- NiCuAl in Imma, orthorhombic, at a pressure of 4.5 GPa: DFT-PBEsol volume 12 Å³/atom
- Ti<sub>3</sub>Se in Cmcm, orthorhombic: DFT-HSE06 volume 16 Å³/atom
- La<sub>2</sub>Pt<sub>8</sub>NiPd in P6/mmm, hexagonal, biaxial ε<sub>∥</sub> = -1%, (10-10) plane: DFT-PBEsol volume 18 Å³/atom
- Ru<sub>4</sub>Co<sub>2</sub>PdNi in Amm2, orthorhombic: DFT-PBEsol volume 12 Å³/atom
- FeMnNi3 in Cmcm: DFT-r2SCAN volume 12 Å³/atom
- Sc<sub>2</sub>Al<sub>3</sub>SiGe in P-1, triclinic, biaxial ε<sub>∥</sub> = +3%, (001) plane: DFT-PBEsol volume 18 Å³/atom
- IrNiSi<sub>4</sub> in R-3m, rhombohedral, +1.6% uniaxial deformation along [0001]: DFT-PBEsol volume 14 Å³/atom
- TiB<sub>3</sub> in R-3m, rhombohedral: DFT-PBEsol volume 8 Å³/atom
- Fr<sub>3</sub>Rb<sub>2</sub>AgSbP in R3m, rhombohedral: DFT-r2SCAN volume 42 Å³/atom
- NbO in Pm-3m, cubic, +1.5% uniaxial deformation along [111]: DFT-r2SCAN volume 13 Å³/atom [measured: unstrained NbO (Pm-3m): volume 12.44 Å³/atom (diffraction)]
- ZrPt<sub>5</sub>Co<sub>2</sub> in I4/mmm, tetragonal, spins antiparallel between neighbouring (001) planes: DFT-PBEsol volume 15 Å³/atom
- B20 RuGe in P213: r2SCAN+rVV10 volume 14 Å³/atom